Calculated properties

Q: What does GGA-PBEsol give for MgTaRh2 [P4/mmm]?
A: The elastic-constant Debye temperature TD is 305.9 K.

Q: What does MS0 give for HfSnSe2Te2 [C2/m]?
A: The formation energy is -0.64 eV/atom.

Task: estimate the LAK result for Ba₃Bi₂Se₆ [R3̄m] (with the lattice vectors of Sr₃Bi₂Se₆).
Answer: calculated bandgap 1.04 eV

Task: estimate the r2SCAN+rVV10 result for Ni3In2Se2 [R-3m] (-2.25% biaxial strain in the (11-20) plane, other dimensions held).
Answer: DOS within ~0.2 eV of EF 0.479 states/eV per atom, E(ε) − E(0) 11.90 meV per atom and avg. in-plane stress (+ = tension) -5.355 GPa

Task: estimate the r2SCAN meta-GGA result for InBiO₃ [R3̄] (at a pressure of 2 GPa).
Answer: volume 14.0 Å³ per atom
Experiment gives InBiO3 (Pna21) at ambient pressure a volume of 13.99 Å³/atom (diffraction).

Task: estimate the HSE12 result for SrIn₂S₂Se₂ [Cccm].
Answer: calculated minimum direct band gap 3.255 eV

Q: What does GGA-PBEsol give for Ba4InGa5Si2 [Imm2]?
A: The formation energy is -0.47 eV/atom.

Task: estimate the HSE06 hybrid DFT result for BaSrPb₂O₆ [Imm2].
Answer: crystal density 8.086 g cm⁻³, mean nearest-neighbour distance 2.239 Å, lattice parameter a 5.977 Å, unit-cell parameter b 8.408 Å, c-axis length 6.010 Å and mean distance d_avg of the 6 nearest atoms from the Pb site 2.160 Å

Q: What does PBEsol+DMFT give for rhombohedral double perovskite La₂MnNiO₆?
A: The largest screened d-shell local moment in the paramagnetic phase is 2.957 Bohr magnetons and the largest instantaneous d-electron local moment is 3.145 Bohr magnetons.

Task: estimate the r2SCAN meta-GGA result for LaLuY₂O₆ [Pm] (under uniaxial strain of +1% in the [100] direction, other dimensions fixed).
Answer: static εr 21.1

Task: estimate the r2SCAN meta-GGA result for NaRbK2OI2 [I4mm].
Answer: volume 34.3 Å³ per atom

Q: What does GGA-PBEsol give for Sc₂Se₂Te [Immm]?
A: The vt (polycrystal) is 2.504 km s⁻¹ and the elastic-constant Debye temperature TD is 279.4 K.

Task: estimate the HSE06 hybrid DFT result for L10 TaIr ([100] axis strained uniaxially by +0.5%) (remark: without LO-TO splitting).
Answer: maximum zone-center phonon frequency (no LO-TO splitting) 178 1/cm

Q: What does MGGAC give for Ag₂GeS₃ [Cc] (+0.5% biaxial strain parallel to (010))?
A: The calculated minimum direct band gap is 1.329 eV.
When unstrained Ag2GeS3 (Cmc21) is measured, the smallest direct gap is 2.13 eV (powder, UV-vis diffuse reflectance).

Task: estimate the DFT-LDA result for Cs₄KNaAt₆ [C2/m].
Answer: formation energy -1.51 eV/atom

Task: estimate the GGA-PBEsol result for YRuRhAs2 [I-4m2].
Answer: ab-plane ρ × λ 20.13 10⁻¹⁶ Ω m², bulk resistivity × MFP, c direction 10.99 10⁻¹⁶ Ω m², Hill-averaged Poisson ratio 0.327, longitudinal wave velocity of the polycrystalline aggregate 5.133 km s⁻¹, vt (polycrystal) 2.605 km s⁻¹ and elastic-constant Debye temperature TD 337.8 K